DFT results

- MnPS3 (space group C2/m): rev-vdW-DF2 a 5.994 Å, b lattice parameter 10.40 Å, lattice constant c 6.695 Å, volumetric mass density 3.035 g cm⁻³, ⟨d<sub>NN</sub>⟩ 2.149 Å, angle β between the conventional lattice vectors a and c 107.2 ° [experimental value: a = 6.08 Å (on the paper's own axes)]
- Ba2LaTaO6 (space group Pmm2): DFT-PBEsol a 4.048 Å, b lattice parameter 7.940 Å, lattice constant c 5.508 Å, volumetric mass density 6.476 g cm⁻³, ⟨d<sub>NN</sub>⟩ 2.132 Å, shortest La–neighbor distance in the first coordination shell 2.230 Å
- ordered LiTa<sub>0.5</sub>Nb<sub>0.5</sub>O<sub>3</sub> (space group I4mm), (001) biaxial strain, ε = -0.75%: DFT-PBEsol a 5.479 Å, lattice constant c 8.134 Å, volumetric mass density 5.219 g cm⁻³, ⟨d<sub>NN</sub>⟩ 1.924 Å, shortest Li–neighbor distance in the first coordination shell 2.090 Å, largest Li–ligand distance in the first coordination shell 2.090 Å
- Ga<sub>2</sub>In<sub>2</sub>N<sub>3</sub>As (space group Pmm2), (100) biaxial strain, ε = +1.5%: DFT-PBEsol a 3.512 Å, b lattice parameter 7.175 Å, lattice constant c 5.092 Å, volumetric mass density 6.289 g cm⁻³, ⟨d<sub>NN</sub>⟩ 2.123 Å, shortest N–neighbor distance in the first coordination shell 2.041 Å
- CuPdLa<sub>2</sub>Sb<sub>4</sub> (space group P-4m2): DFT-PBEsol a 4.416 Å, lattice constant c 10.01 Å, volumetric mass density 7.952 g cm⁻³, ⟨d<sub>NN</sub>⟩ 2.930 Å, shortest Cu–neighbor distance in the first coordination shell 2.664 Å, largest Cu–ligand distance in the first coordination shell 2.664 Å
- MnSO<sub>4</sub> (space group Cmcm), uniaxial [010] strain of +0.8%: DFT-PBE a 5.315 Å, b lattice parameter 8.243 Å, lattice constant c 6.910 Å, volumetric mass density 3.313 g cm⁻³, ⟨d<sub>NN</sub>⟩ 1.591 Å, shortest S–neighbor distance in the first coordination shell 1.473 Å [experimental value: MnSO4 (Cmcm): a = 5.267, b = 8.046, c = 6.848 Å (diffraction, on the paper's own axes); unstrained MnSO4 (α, Cmcm): density = 3.47 g/cm³ (X-ray density, from lattice constants)]
- In<sub>3</sub>Au (space group C2/m), (001) biaxial strain, ε = -1.5%: DFT-PBEsol a 6.088 Å, b lattice parameter 3.521 Å, lattice constant c 8.933 Å, volumetric mass density 9.683 g cm⁻³, ⟨d<sub>NN</sub>⟩ 2.880 Å, shortest In–neighbor distance in the first coordination shell 2.799 Å
- CdHg3Te4 (space group Cm): DFT-PBEsol a 17.08 Å, b lattice parameter 4.607 Å, lattice constant c 7.973 Å, volumetric mass density 7.329 g cm⁻³, ⟨d<sub>NN</sub>⟩ 2.821 Å, angle β between the conventional lattice vectors a and c 117.8 °
- orthorhombic NiGe (space group Pnma), +1% biaxial strain in the (001) plane: DFT-PBEsol a 5.351 Å, b lattice parameter 3.494 Å, lattice constant c 5.653 Å, volumetric mass density 8.254 g cm⁻³, ⟨d<sub>NN</sub>⟩ 2.330 Å, shortest Ge–neighbor distance in the first coordination shell 2.330 Å [experimental value: NiGe (Pnma): a = 5.381, b = 3.428, c = 5.811 Å (diffraction, on the paper's own axes)]
- Ga<sub>2</sub>InP<sub>3</sub> (space group P3m1), (0001) biaxial strain, ε = +1%: DFT-PBEsol a 3.984 Å, lattice constant c 9.661 Å, volumetric mass density 4.341 g cm⁻³, ⟨d<sub>NN</sub>⟩ 2.386 Å, shortest Ga–neighbor distance in the first coordination shell 2.346 Å, largest Ga–ligand distance in the first coordination shell 2.414 Å
- ordered Ga<sub>0.5</sub>Al<sub>0.5</sub>N (space group R3m), (11-20) biaxial strain, ε = +2%: DFT-PBEsol a 3.178 Å, lattice constant c 15.68 Å, volumetric mass density 4.599 g cm⁻³, ⟨d<sub>NN</sub>⟩ 1.924 Å, shortest N–neighbor distance in the first coordination shell 1.916 Å, largest N–ligand distance in the first coordination shell 1.986 Å
- ordered Mg<sub>0.75</sub>Zn<sub>0.25</sub>SiN<sub>2</sub> (space group P1): DFT-PBEsol a 5.006 Å, b lattice parameter 5.267 Å, lattice constant c 6.409 Å, volumetric mass density 3.564 g cm⁻³, ⟨d<sub>NN</sub>⟩ 1.824 Å
- ordered Ge<sub>0.6</sub>Si<sub>0.4</sub> (space group R-3m), (0001) biaxial strain, ε = +2.4%: DFT-PBEsol a 4.031 Å, lattice constant c 47.77 Å, volumetric mass density 4.061 g cm⁻³, ⟨d<sub>NN</sub>⟩ 2.415 Å, shortest Si–neighbor distance in the first coordination shell 2.399 Å, largest Si–ligand distance in the first coordination shell 2.448 Å
- ReTiTe<sub>4</sub> (space group P-6m2), at a pressure of 2 GPa: rev-vdW-DF2 a 3.638 Å, lattice constant c 13.12 Å, volumetric mass density 8.222 g cm⁻³, ⟨d<sub>NN</sub>⟩ 2.729 Å, average nearest-neighbor distance at the 3-coordinate Te site 2.729 Å
- MgGeO3 (space group C2/m), +1.5% biaxial strain in the (001) plane: DFT-PBEsol a 11.21 Å, b lattice parameter 2.993 Å, lattice constant c 6.386 Å, volumetric mass density 4.671 g cm⁻³, ⟨d<sub>NN</sub>⟩ 1.870 Å, shortest Ge–neighbor distance in the first coordination shell 1.744 Å [experimental value: unstrained MgGeO3 (ilmenite, R-3): density = 4.97 g/cm³]
- ordered Hf<sub>0.5</sub>Ti<sub>0.5</sub>WO<sub>4</sub> (space group Pmmm), (010) biaxial strain, ε = -1.6%: DFT (r2SCAN) a 2.911 Å, b lattice parameter 6.751 Å, lattice constant c 6.805 Å, volumetric mass density 8.965 g cm⁻³, ⟨d<sub>NN</sub>⟩ 1.987 Å, shortest O–neighbor distance in the first coordination shell 1.969 Å
- InAlAsSb (space group P3m1), +1% uniaxial strain along [11-20]: DFT-PBEsol a 4.293 Å, lattice constant c 7.125 Å, volumetric mass density 4.909 g cm⁻³, ⟨d<sub>NN</sub>⟩ 2.610 Å, shortest Al–neighbor distance in the first coordination shell 2.565 Å, largest Al–ligand distance in the first coordination shell 2.668 Å
- VPbO<sub>2</sub>S (space group P4/mmm): DFT-PBE a 3.908 Å, lattice constant c 4.922 Å, volumetric mass density 7.117 g cm⁻³, ⟨d<sub>NN</sub>⟩ 2.217 Å, shortest Pb–neighbor distance in the first coordination shell 2.763 Å, largest Pb–ligand distance in the first coordination shell 2.763 Å
- Al<sub>3</sub>PAs<sub>2</sub> (space group I-4m2), uniaxial [001] strain of +3.6%: DFT-PBE a 3.957 Å, lattice constant c 17.55 Å, volumetric mass density 3.162 g cm⁻³, ⟨d<sub>NN</sub>⟩ 2.451 Å, shortest P–neighbor distance in the first coordination shell 2.420 Å, largest P–ligand distance in the first coordination shell 2.420 Å
- SiO<sub>2</sub> (space group C2/c), uniaxial [010] strain of -1.5%: DFT-PBEsol a 8.955 Å, b lattice parameter 4.898 Å, lattice constant c 8.806 Å, volumetric mass density 2.239 g cm⁻³, ⟨d<sub>NN</sub>⟩ 1.615 Å, shortest O–neighbor distance in the first coordination shell 1.610 Å [experimental value: unstrained SiO2 (amorphous, fused silica): density = 2.21 g/cm³ (298 K)]
- Al<sub>2</sub>CoTa<sub>3</sub>C (space group Fd-3m): DFT-PBE a 11.61 Å [experimental value: a = 11.56 Å (eta (filled Ti2Ni type))]
- Pt2PdNiSi4 (space group Pm), at 16 GPa: DFT-PBE a 5.393 Å, b lattice parameter 3.423 Å, lattice constant c 5.821 Å, volumetric mass density 10.32 g cm⁻³, ⟨d<sub>NN</sub>⟩ 2.349 Å, shortest Pt–neighbor distance in the first coordination shell 2.339 Å
- berlinite-type BPO<sub>4</sub>: DFT-PBEsol a 4.493 Å, lattice constant c 9.972 Å, volumetric mass density 3.022 g cm⁻³, ⟨d<sub>NN</sub>⟩ 1.476 Å, shortest B–neighbor distance in the first coordination shell 1.463 Å, largest B–ligand distance in the first coordination shell 1.468 Å [experimental value: a = 4.46, c = 9.9 Å (diffraction), density = 3.05 g/cm³ (quartz type, sink-float)]
- PdPtSbBi (space group P3m1): DFT-PBE a 4.273 Å, lattice constant c 5.664 Å, volumetric mass density 11.72 g cm⁻³, ⟨d<sub>NN</sub>⟩ 2.793 Å, shortest Bi–neighbor distance in the first coordination shell 2.859 Å, largest Bi–ligand distance in the first coordination shell 2.866 Å
- β-Sb<sub>2</sub>Te<sub>3</sub>: PBE+D3(BJ) a 15.12 Å, b lattice parameter 4.233 Å, lattice constant c 9.601 Å, volumetric mass density 6.791 g cm⁻³, ⟨d<sub>NN</sub>⟩ 2.886 Å, angle β between the conventional lattice vectors a and c 94.65 ° [experimental value: Sb2Te3 (R-3m): density = 6.44 g/cm³ (298 K)]
- NiPd (space group P-6m2): DFT-PBEsol a 2.661 Å, lattice constant c 4.174 Å, volumetric mass density 10.71 g cm⁻³, ⟨d<sub>NN</sub>⟩ 2.591 Å, shortest Pd–neighbor distance in the first coordination shell 2.591 Å, largest Pd–ligand distance in the first coordination shell 2.661 Å
- YLaO<sub>3</sub> (space group P3m1), at a pressure of 5 GPa: DFT-PBEsol a 3.753 Å, lattice constant c 5.781 Å, volumetric mass density 6.494 g cm⁻³, ⟨d<sub>NN</sub>⟩ 2.288 Å, shortest La–neighbor distance in the first coordination shell 2.303 Å, largest La–ligand distance in the first coordination shell 2.557 Å
- Zn<sub>3</sub>Cd<sub>2</sub>MgO<sub>6</sub> (space group Cm), (100) biaxial strain, ε = +1.2%: DFT (r2SCAN) a 12.21 Å, b lattice parameter 3.382 Å, lattice constant c 8.028 Å, volumetric mass density 5.606 g cm⁻³, ⟨d<sub>NN</sub>⟩ 2.014 Å, shortest Cd–neighbor distance in the first coordination shell 2.180 Å
- ordered In<sub>0.5</sub>Al<sub>0.5</sub>Bi (space group R3m), (0001) biaxial strain, ε = +0.8%: DFT-PBEsol a 4.651 Å, lattice constant c 22.47 Å, volumetric mass density 6.623 g cm⁻³, ⟨d<sub>NN</sub>⟩ 2.793 Å, shortest In–neighbor distance in the first coordination shell 2.876 Å, largest In–ligand distance in the first coordination shell 2.902 Å
- cyclododecasulfur (S): r²SCAN+D3(BJ) (remark: doubtful) a 4.633 Å [experimental value: a = 4.725, b = 9.104, c = 14.532 Å (diffraction, on the paper's own axes)]
- SnCdSi<sub>2</sub>O<sub>6</sub> (space group C2/c), (001) biaxial strain, ε = +1.2%: DFT (r2SCAN) a 10.79 Å, b lattice parameter 9.299 Å, lattice constant c 5.416 Å, volumetric mass density 4.862 g cm⁻³, ⟨d<sub>NN</sub>⟩ 1.752 Å, shortest Cd–neighbor distance in the first coordination shell 2.258 Å
- alpha-SnS, (100) biaxial strain, ε = -1.5%: rev-vdW-DF2 a 11.41 Å, b lattice parameter 3.963 Å, lattice constant c 4.252 Å, volumetric mass density 5.208 g cm⁻³, ⟨d<sub>NN</sub>⟩ 2.651 Å, shortest Sn–neighbor distance in the first coordination shell 2.651 Å [experimental value: SnS (Pnma): a = 11.4, b = 4.091, c = 4.21 Å (diffraction, on the paper's own axes); unstrained SnS (herzenbergite, GeS type, Pnma): density = 5.197 g/cm³ (298 K, X-ray diffraction)]